Q: What does SevenNet-0 (machine-learned potential) give for Ga2NAs (P3m1)?
A: The lowest q = 0 optical phonon frequency ν_opt (minus sign if imaginary) is 42.97 cm⁻¹.

Measurements on WP2 (Cmc21) find a = 3.168, b = 11.165, c = 4.975 Å (295 K, X-ray diffraction, on the paper's own axes). Measurements on unstrained WP2 (MoP2 type, Cmc21) find a density of 9.17 g/cm³.
Q: What does r2SCAN meta-GGA give for WP2 (Cmc21) (+1% biaxial strain in the (001) plane)?
A: The cell parameter a is 3.214 Å, the length of lattice vector b is 11.28 Å, the c is 4.959 Å, the mass per unit volume is 9.079 g/cm³, the mean nearest-neighbour (NN) spacing is 2.275 Å and the shortest P–neighbor distance in the first coordination shell is 2.163 Å.

Q: What does DFT-LDA give for PtTa (P4/mmm)?
A: The DOS near E_F (about ±0.2 eV) is 0.562 states/eV per atom and the Fermi-surface average of v_F is 6.443 10⁵ m/s.

Task: estimate the PET-OMAD-S+D3(BJ) (machine-learned potential) result for SnZr2S5Se (P3m1) (at 2 gigapascals) (remark: without LO-TO splitting).
Answer: highest optical phonon frequency at Γ 362 cm⁻¹